Simulation summary

compound	symmetry	case	method	remark	result	measured
Sn3HfS8	No. 166	-	PBE	doubtful: it includes the strain energy of another functional's geometry	ΔHf -0.6 eV atom⁻¹	-
Sc3Y2N5	No. 139	-	r2SCAN	without LO-TO splitting	highest Γ-point phonon frequency 653 cm⁻¹	-
NaKH4N2	No. 6	-	PBE	-	me* 0.45 mₑ	-
InSc2N3	No. 12	(001) biaxial strain, ε = +1.6%	PET-OMAD-S (machine-learned potential)	-	atomic volume 12 Å^3/atom	-
CuSn	Pm-3m	-	RPBE	-	electronic DOS in a window of about ±0.2 eV centered on the Fermi energy 0.410 states/eV per atom; Fermi velocity averaged over the Fermi surface 11.87 10⁵ m/s	-
MoBaS3	No. 194	(11-20) biaxial strain, ε∥ = +1.6%, ε⊥ = 0	PBEsol	-	electronic DOS in a window of about ±0.2 eV centered on the Fermi energy 0.405 states/eV per atom; spin polarisation near the Fermi level 64.41 %; maximum atom-resolved spin moment 1.041 μ_B; strain energy per atom 4.462 meV/atom; average in-plane stress (tensile positive) 2.140 GPa	-
Ba2SrZr3O9	Cmmm	at 20 GPa	r2SCAN	-	calculated Eg 4.0 eV	-
Ba2ZrSnO6	P4/mmm	+2.4% biaxial strain in the (001) plane, other dimensions held	PBEsol	-	calculated minimum direct energy gap 2.253 eV	unstrained BaZr0.5Sn0.5O3 (alloy, Pm-3m): band gap 4.2 eV (UV-vis diffuse reflectance at room temperature)